{"compound": "alpha-tin", "system": "under biaxial strain of +1% in the (001) plane", "method": "PET-OMAD-S (machine-learned potential)", "cell volume per atom [Å³ per atom]": 35.1, "lab value": "unstrained Sn (Fd-3m): volume = 34.19 Å³/atom (diffraction)"}
{"compound": "AlB2-type hafnium diboride", "method": "DFT (PBE)", "cell volume per atom [Å³ per atom]": 10.0, "lab value": "volume = 9.90 Å³/atom (diffraction)"}